Computed values

1. Mg(OH)2·2H2O (I-4m2, tetragonal): r²SCAN+D3 density 2.20 g/cm3, formation energy with respect to competing phases 50 meV atom⁻¹
2. YbAuBi (P63mc): r²SCAN+rVV10 mean atomic volume 25.3 Å3/atom; vs experimental value: YbAuBi (F-43m): volume 26.74 Å³/atom (diffraction)
3. Na2RuSbO6 (R-3, rhombohedral): hybrid DFT (HSE06) enthalpy of formation -1.44 eV per atom
4. Zr2Co2In (P4/mbm, tetragonal): DFT (r2SCAN) enthalpy of formation -0.35 eV per atom